DFT results

Within DFT-PBE, NaCl-type SnTe is found to have a volume of 32.6 Å³/atom. In the lab, it shows a volume of 31.55 Å³/atom (diffraction). Within DFT-PBEsol, RuHfSn2O6 (space group P4/mmm) (at 16 GPa) is found to have a volume of 11.9 Å³/atom. Within DFT-PBE, ordered Hf0.25Ti0.75O2 (space group C2/m) (+3.6% biaxial strain in the (001) plane) is found to have a volume of 11.5 Å³/atom. CoInCs2F6 (space group Fm-3m) was studied in PET-OMat-S (machine-learned potential), where its volume equals 17.8 Å³/atom.